Formula, Symmetry, System, measured, Method, Remark, Calculated bandgap energy [eV]
Sc2NiAs, Amm2, -, -, DFT (r2SCAN), -, 0.00
barium europium rhenium oxide Ba₂EuReO₆, "Fm-3m, #225", "(110)-oriented surface, film thickness 8.9 Å", -, hybrid DFT (HSE06), not the ground state; doubtful, 0.40
intermetallic ScAuZnAl, -, "thin (110)-oriented layer, ~9 Å thick", -, HISS+SOC, -, 0.00
PtSiS, "Pca2₁, #29", -, -, hybrid DFT (HSE06), -, 1.92
ScAg2Zn, P4mm, "(110) surface, 11.7 Å film", -, hybrid DFT (HSE06), -, 0.00
AlIn₄P₃As₂, "Imm2, #44", -, -, hybrid DFT (HSE06), -, 1.38
LISe (LiInSe₂), "I4₁/amd, #141", -, "LiInSe2 (Pna21): band gap 2.83 eV (300 K, UV-vis-NIR transmission)", HISS, -, 1.53
intermetallic Ta₅W₄Zn, "P4/mmm, #123", -, -, vdW-DF3-opt2, -, 0.00
CaNbBi2O8, Cmmm, "(010) surface, 3.6 Å film", -, HSE12, -, 0.00
yttrium rhodium germanide YRh₄Ge₂, "P4₂/mnm, #136", -, -, r2SCAN+SOC, -, 0.00
ordered Si₀.₅Ge₀.₅O₂, "C222₁, #20", -, -, LAK, -, 5.19
intermetallic Zr₅TiZn₆ (010), "Cmmm, #65", film thickness 6.9 Å, -, DFT (LDA), -, 0.00
ordered Zr₀.₅Ti₀.₅Si₂ (010), "P-1, #2", film thickness 5.0 Å, -, HSEsol, -, 0.00
La4Sc, I4/mmm, "(101) surface, 3.6 Å film", -, r2SCAN+SOC, -, 0.00
intermetallic TiMo₂ (11-20), "P-3m1, #164", film thickness 8.8 Å, -, DFT (r2SCAN), -, 0.00
CoI3, R-3, "sheet, 2 layers", -, GW (G0W0 from r2SCAN), -, 2.40
CaScSe2, R-3m, "(10-10) surface, 5.7 Å film", -, r2SCAN+SOC, -, 0.00
NaAgZnSnS4, I-4, -, -, r2SCAN0, -, 3.04
T-yttrium orthoniobate, -, -, YNbO4 (C2/c): optical gap 4.3 eV (luminescence excitation spectrum), DD-r2SCANH, -, 6.16
ordered PbS₀.₆Se₀.₄ (110), "I4/mmm, #139", film thickness 12.0 Å, -, hybrid DFT (HSE06), -, 1.78
CsThS2F, P21/m, "(010) surface, 8.4 Å film", -, DFT (r2SCAN), -, 2.74
strontium lanthanum telluride SrLa₄Te₅, "I4/mmm, #139", -, -, hybrid DFT (HSE06), -, 0.00
Sc₂SbAsO₆, "Pm, #6", -, -, DFT (LDA), -, 3.68
teepleite (Na₂H₄BO₄Cl), -, -, -, PBEsol+D3(BJ), -, 4.60